sinoite (disilicon dinitride oxide), under biaxial strain of -1.5% in the (010) plane / DFT (PBEsol) / average volume per atom 11.7 Å3/atom [lab value: unstrained Si2N2O (Cmc21): volume = 11.81 Å³/atom (diffraction)]
CdHg2SeTe2 (space group P3m1) / PET-MAD-S 1.6 (machine-learned potential) / average volume per atom 33.5 Å3/atom
Ta3VC4 (space group P21/m), +1% biaxial strain in the (001) plane / PET-OMAD-S (machine-learned potential) / average volume per atom 10.6 Å3/atom
Ba2BiTaO6 (space group R-3) / MACE-MPA-0 (machine-learned potential) / average volume per atom 16.3 Å3/atom
C1 Si9 (space group Imm2, No. 44) / PET-OMAD-S (machine-learned potential) / average volume per atom 17.6 Å3/atom
Cd1 Mg1 O4 Zn2 (space group P3m1, No. 156), under biaxial strain of +0.75% in the (0001) plane / DFT (PBE) / average volume per atom 13.5 Å3/atom
Ge1 Ni3 Pt3 Si2 (space group I-4m2, No. 119), under biaxial strain of -0.75% in the (001) plane / PET-OMat-S (machine-learned potential) / average volume per atom 14.6 Å3/atom
Se6 Sn2 Ta1 (space group P-3m1, No. 164), under biaxial strain of +3% in the (0001) plane / optB88-vdW / average volume per atom 26.9 Å3/atom
rhombohedral perovskite lanthanum aluminate, under an applied pressure of 9 GPa / BLYP / average volume per atom 11.0 Å3/atom [lab value: LaAlO3 (R-3c) at ambient pressure: volume = 10.85 Å³/atom (diffraction)]
B2 Co3 Zr1 (space group P6/mmm, No. 191) / PET-OMat-S (machine-learned potential) / average volume per atom 10.3 Å3/atom [lab value: volume = 10.39 Å³/atom (diffraction)]
Ba1 Cu1 Ga1 H6 (space group F-43m, No. 216) / DFT (PBEsol) / average volume per atom 11.3 Å3/atom
Cs2 I6 Li1 Sb1 (space group Fm-3m, No. 225) / SevenNet-0 (machine-learned potential) / average volume per atom 44.8 Å3/atom
BaSrHf2O6 (space group P4/mmm), +2% uniaxial strain along [110] / DFT (PBE) (remark: doubtful: the cells may differ in a second way, such as a distortion that only some of them made, so their differences needn't come from the stated change) / average volume per atom 14.7 Å3/atom
Mo2SSe3 (space group P3m1) / GFN1-xTB (tight binding) (remark: doubtful: it relaxed to a cell whose proportions differ from the given one's by over 8%) / average volume per atom 19.6 Å3/atom
ZnSiN2 (space group P3m1) / PET-OMat-S (machine-learned potential) / average volume per atom 10.8 Å3/atom
Al8 As5 P3 (space group Cm, No. 8), ordered, space group Cm, 54% unlike pairs / DFT (PBE) / average volume per atom 22.5 Å3/atom